Q: What does r2SCAN give for Zn8Nb3Hf (P3m1)?
A: The maximum spin moment within an atomic sphere is 0.66 Bohr magnetons.

Q: What does r2SCAN give for AgMgC2O6 (P-1)?
A: The maximum spin moment within an atomic sphere is 0.48 Bohr magnetons.

Q: What does r²SCAN+U give for CuIr2O6 (P42/mnm)?
A: The maximum spin moment within an atomic sphere is 0.73 Bohr magnetons and the energy by which the best altermagnetic configuration is favored over the best non-altermagnetic one is -11 meV per magnetic atom.

Q: What does r2SCAN give for Mn3SnC (Pm-3m)?
A: The maximum spin moment within an atomic sphere is 3.04 Bohr magnetons.
In the lab, it shows an ordered moment of 2.4 μB (cubic antiperovskite, powder, for Mn, neutron diffraction).

Q: What does r2SCAN give for Fe2Mg3Sc2 (Cmmm)?
A: The maximum spin moment within an atomic sphere is 2.45 Bohr magnetons.

Task: estimate the r²SCAN+U result for WAm6MgO12 (R-3).
Answer: maximum spin moment within an atomic sphere 5.47 Bohr magnetons

Task: estimate the r²SCAN+rVV10 result for URb3Se4 (P2/c).
Answer: maximum spin moment within an atomic sphere 1.35 Bohr magnetons

Q: What does r²SCAN+U give for CoBiLiF6 (P-31c)?
A: The maximum spin moment within an atomic sphere is 2.64 Bohr magnetons.

Task: estimate the r2SCAN result for Ga5CoGd (P4/mmm).
Answer: maximum spin moment within an atomic sphere 7.09 Bohr magnetons

Task: estimate the r2SCAN result for CrCaTeO6 (P-31c).
Answer: maximum spin moment within an atomic sphere 1.64 Bohr magnetons

Task: estimate the r2SCAN result for IrNa2Cs2O4 (C2/m).
Answer: maximum spin moment within an atomic sphere 1.19 Bohr magnetons

Q: What does r2SCAN give for Co2Mg5Y4 (P2/m)?
A: The maximum spin moment within an atomic sphere is 1.32 Bohr magnetons.